DFT results

Q: What does AM05 give for CoPd2NiGe4 in Pm?
A: The calculated band gap is 0.00 eV.

Q: What does r²SCAN give for Ag₃PS₄ in Pmn2₁, no. 31?
A: The electron effective mass is 0.25 electron masses.

Q: What does RPBE give for ordered Sc₀.₅Al₀.₅N in P4/mmm, no. 123 (+2% uniaxial strain along [100])?
A: The lowest optical phonon at the zone centre (negative if imaginary) is -41.22 cm⁻¹.

Task: estimate the GGA-PBE result for wurtzite BP.
Answer: shear modulus (Hill average) 163.0 GPa, Young's modulus (Hill average) 366.4 GPa, elastic constant C11 402.9 GPa, elastic constant C12 56.72 GPa and elastic constant C13 22.95 GPa
Experiment gives BP (F-43m) a shear modulus of 136 GPa and a Young's modulus of 324 GPa.

Q: What does PBE+D3(BJ) give for CuSnO2 in P4mm?
A: The volume is 15.3 Å³ per atom.

Task: estimate the AIREBO (force field) result for ST12 C (remark: doubtful: it relaxed to a cell whose proportions differ from the given one's by over 8%).
Answer: volume 6.0 Å³ per atom
In the lab, C (Fd-3m) shows a volume of 5.67 Å³/atom (313 K, diffraction).

Task: estimate the revPBE result for CuO in P4₂/mmc, no. 131.
Answer: density of states within about 0.2 eV of the Fermi level 0.550 states/eV per atom and mean Fermi velocity 3.006 10⁵ m/s

Task: estimate the rigid-ion Morse (force field) result for ordered Ge₀.₅Si₀.₅O₂ in P6₃, no. 173 (remark: doubtful).
Answer: volume 18.9 Å³ per atom